Simulation summary

vdW-DF-cx predicts that RbTbSe2 (R-3m) has a volume per atom of 30.0 Å3/atom. As measured, RbTbSe2 (R-3m) has a volume of 30.37 Å³/atom (153 K, diffraction).